Calculated properties

MgCd$_{2}$Zn$_{3}$Se$_{6}$ (space group P31m) (uniaxial strain ∥ [1$\bar{1}$00]: -1.2%) was studied in HSE06@PBE, where its computed bandgap energy equals 2.14 eV.

Within r2SCAN, FeCoPtNi (space group Pm) (uniaxially strained by -2.25% along [100], zero transverse strain) is found to have a density of states within about 0.4 eV of the Fermi energy of 0.761 states/eV per atom, a spin polarization near E$_{F}$ of -58.94 % and a highest spin moment of any atom of 3.028 μB.

TiAlI6 (space group R3) was studied in LAK, where its magnetic moment per atom equals 0.12 μB per atom.

Within LDA, InCrO$_{3}$ (space group Pna2$_{1}$) is found to have a highest spin moment of any atom of 2.382 μB. Measurements on InCrO3 (Pnma) find an ordered moment of 2.5 μB (for Cr, at 1.5 K, by neutron diffraction, on a polycrystal).

Ni$_{3}$Zn$_{2}$Al (space group P4/mmm) (uniaxial strain ∥ [110]: +2.4%) was studied in PBE, where its cell volume per atom equals 12.1 Å³ per atom.

Within r2SCAN, bismuth scandate (BiScO$_{3}$) (space group R3m) (in the unit cell of BiRuO$_{3}$) is found to have a mean distance to the closest neighbouring atom of 2.015 Å and an average of the 6 shortest interatomic distances from the Sc site of 2.047 Å.

Ta$_{2}$NbMoC$_{4}$ (space group C2/m) (under biaxial strain of +1.5% in the (100) plane, other dimensions fixed) was studied in PBEsol, where its density of states within about 0.2 eV of the Fermi energy equals 0.321 states/eV per atom, its strain energy E$_{s}$ equals 10.53 meV/atom and its avg. in-plane stress (+ = tension) equals 11.02 GPa.

Within PBE, 4H-zinc sulfide (+0.8% (0001) biaxial strain) is found to have a unit-cell parameter a of 3.883 Å, a cell parameter along the c axis of 12.55 Å, a ρ$_{calc}$ of 3.949 g cm⁻³, a mean distance to the closest neighbouring atom of 2.365 Å, a shortest S nearest-neighbour distance of 2.362 Å and a longest S bond length in the first coordination shell of 2.372 Å. Measurements on unstrained ZnS (4H, P63mc) find a = 3.814, c = 12.46 Å. Measurements on unstrained ZnS (phase not stated) find a density of 4100 kg/m³ (Ag-activated scintillator).

ScGaN2 (space group P3m1) was studied in PBEsol (remark: without LO-TO splitting), where its ω$_{max}$(Γ) equals 617 1/cm.

Al$_{3}$As$_{2}$Sb (space group Imm2) (uniaxial strain ∥ [100]: +1.6%) was studied in LDA, where its cell volume per atom equals 24.4 Å³ per atom.

Co$_{2}$PdNi (space group Cmmm) was studied in PBEsol, where its cell volume per atom equals 11.6 Å³ per atom.

Within HSE06, cubic aluminum nitride (space group F$\bar{4}$3m) is found to have a computed bandgap energy of 4.55 eV. Measurements on it find a band gap of 5.4 eV (zincblende, 0 K).

Within PBEsol, Zn$_{2}$SSe (space group P$\bar{4}$m2) (uniaxially strained by -1.5% along [100], zero transverse strain) is found to have a mean distance to the closest neighbouring atom of 2.347 Å, a shortest Zn nearest-neighbour distance of 2.323 Å and a longest Zn bond length in the first coordination shell of 2.415 Å.

KTi2TaO6 (space group P4mm) (on the lattice of KSc2TaO6) was studied in PBE, where its computed bandgap energy equals 0.00 eV.

tungsten diphosphide (WP$_{2}$) (space group C2/m) was studied in PET-OMAD-S (machine-learned potential), where its cell volume per atom equals 14.5 Å³ per atom. In the lab, it shows a volume of 14.60 Å³/atom (diffraction).

boron phosphide (BP) (space group P$\bar{6}$m2) was studied in LDA (remark: doubtful: the k-points may have missed a band edge, or a crossing of bands), where its orientationally averaged effective hole mass (harmonic average) equals 0.323 mₑ.

WPtS$_{4}$ (space group P$\bar{6}$m2) was studied in GFN1-xTB (tight binding), where its cell volume per atom equals 16.7 Å³ per atom.

Within r2SCAN+rVV10, MnAuSb (space group P4/nmm) (remark: not the ground state) is found to have a magnetic moment per atom of 1.48 μB per atom.

Li$_{2}$TaNbO$_{6}$ (space group I4mm) (+0.75% (001) biaxial strain) was studied in PBEsol, where its cell volume per atom equals 12.4 Å³ per atom.

Within rev-vdW-DF2, TiSSe (space group P3m1) is found to have a Fermi-level density of states of 0.235 states/eV per atom, a ⟨v$_{F}$⟩ of 3.279 10⁵ m/s, an isotropic shear modulus μ (Hill approximation) of 25.94 GPa, a Young's modulus (Voigt–Reuss–Hill average) of 63.30 GPa, a C11 of 120.9 GPa and a C12 of 27.20 GPa.

LiPtIn$_{2}$ (space group Fm$\bar{3}$m) was studied in PBEsol (remark: doubtful), where its ρ$_{calc}$ equals 10.41 g cm⁻³.

Within HSE06, MgHg$_{4}$S$_{5}$ (space group I$\bar{4}$) (uniaxial strain ∥ [110]: -3%) is found to have a computed bandgap energy of 1.09 eV.

rock salt lithium hydride (under +1.8% shear between [110] and [001]) was studied in HSE06@PBE, where its computed bandgap energy equals 3.97 eV.

Within r2SCAN+D3(BJ)-ATM, ZrMo$_{3}$N$_{4}$ (space group P$\bar{3}$m1) is found to have a density of states within about 0.2 eV of the Fermi energy of 0.372 states/eV per atom.

Mg$_{3}$SiGe$_{2}$N$_{6}$ (space group C2/m) was studied in PBEsol (remark: doubtful), where its orientationally averaged effective hole mass (harmonic average) equals 0.701 mₑ.

EuMg$_{2}$Bi$_{2}$ (space group P$\bar{3}$m1) (under biaxial strain of +2.4% in the (0001) plane, other dimensions fixed) was studied in PBEsol, where its density of states within about 0.2 eV of the Fermi energy equals 1.036 states/eV per atom, its spin polarization near E$_{F}$ equals 98.19 %, its highest spin moment of any atom equals 6.642 μB, its strain energy E$_{s}$ equals 9.257 meV/atom and its avg. in-plane stress (+ = tension) equals 2.096 GPa.

Within PBEsol, Li$_{3}$Ag$_{3}$SbAs (space group P3m1) is found to have a computed bandgap energy of 0.00 eV.

Within MACE-MPA-0 (machine-learned potential), Mg2TiSn3O10 (space group Cm) (+2.25% biaxial strain in the (001) plane) is found to have a cell volume per atom of 13.4 Å³ per atom.

Within PBEsol, Ta$_{2}$NS (space group Amm2) (uniaxial strain ∥ [010]: +1.2%) is found to have a cell volume per atom of 13.8 Å³ per atom.

Cs$_{2}$CoTi$_{2}$O$_{6}$ (space group C222$_{1}$) was studied in PBE+U, where its magnetic moment per atom equals 0.27 μB per atom.

Within vdW-DF-C09, InOF (space group Fddd) (+6.75% shear strain between [100] and [010]) is found to have a lowest zone-center optical phonon frequency (negative if imaginary) of -94.52 1/cm.

Within PBEsol, fluorite-type PtSn$_{2}$ (space group Fm$\bar{3}$m) is found to have a ρ$_{calc}$ of 10.70 g cm⁻³, a mean distance to the closest neighbouring atom of 2.793 Å, a unit-cell parameter a of 6.450 Å and an average of the 4 shortest interatomic distances from the Sn site of 2.793 Å. Experiment gives it a = 6.42 Å (cF12).